Zn$_6$SnO$_8$ (Fm$\bar{3}$m, cubic) | SevenNet-l3i5 (machine-learned potential) | mean atomic volume 11 Å^3/atom
KTaO$_3$ (Pm$\bar{3}$m, cubic), +0.75% (110) biaxial strain | WC | mean atomic volume 13 Å^3/atom [measured: unstrained KTaO3 (Pm-3m): volume 12.69 Å³/atom (298 K, diffraction)]
Rb$_4$Pd$_2$Se$_3$S (Cm, monoclinic) | DFT-PBEsol | mean atomic volume 28 Å^3/atom
RbTaOI3Br (P1, No. 1) | r2SCAN+D3(BJ) | mean atomic volume 32 Å^3/atom
Y3Ga (Pm-3m) | DFT (LDA) | mean atomic volume 24 Å^3/atom
Pb5S3Se2 (C2/m) | PET-OMAD-S (machine-learned potential) | mean atomic volume 27 Å^3/atom
MgBiO$_3$ (R$\bar{3}$, rhombohedral) | DFT-PBEsol | mean atomic volume 14 Å^3/atom
MgZrAg (P4/nmm, tetragonal) | AM05 | mean atomic volume 20 Å^3/atom
BaSr$_3$Bi$_2$O (Immm, orthorhombic) | HSE12+SOC | mean atomic volume 33 Å^3/atom
Zn$_5$S$_2$Se$_3$ (Imm2, orthorhombic) | SOGGA | mean atomic volume 21 Å^3/atom
RbLiZnO$_2$ (P3m1, trigonal) | LAK | mean atomic volume 14 Å^3/atom
Ca2LaSc (P4mm) | DFT (r2SCAN) | mean atomic volume 37 Å^3/atom
LaAg2Si2 (I4/mmm) | r2SCAN+SOC | mean atomic volume 20 Å^3/atom [measured: volume 19.63 Å³/atom (diffraction)]
scheelite-type BaWO4 (I41/a), at 1.5 GPa | PET-OMat-S (machine-learned potential) | mean atomic volume 17 Å^3/atom
Ga$_2$NP (R3m, rhombohedral), +3% (0001) biaxial strain | DFT (r2SCAN) | mean atomic volume 16 Å^3/atom
SrAgAl$_2$Si (Imm2, orthorhombic) | DFT (r2SCAN) | mean atomic volume 21 Å^3/atom
Ca$_6$Pd$_2$SbAu$_3$ (Immm, orthorhombic) | DFT-PBEsol | mean atomic volume 23 Å^3/atom
NiBi2 (C2/m), +1.6% uniaxial strain along [001] | DFT-PBEsol | mean atomic volume 23 Å^3/atom
CaTi$_2$Ir$_2$ (I4/mmm, tetragonal) | r2SCAN+SOC | mean atomic volume 19 Å^3/atom
In4PBiSb2 (R3m) | PET-OMAD-S (machine-learned potential) | mean atomic volume 33 Å^3/atom
Cs$_2$SCl$_4$IBr (I4mm, tetragonal) | AM05 | mean atomic volume 35 Å^3/atom
orthorhombic ZnSiN2 (Pna21), -1% biaxial strain in the (001) plane | DFT (r2SCAN) | mean atomic volume 10 Å^3/atom
PtCu (P4/nmm, tetragonal) | DFT-PBEsol | mean atomic volume 13 Å^3/atom
MgHgTe$_2$ (P3m1, trigonal) | SG4 | mean atomic volume 34 Å^3/atom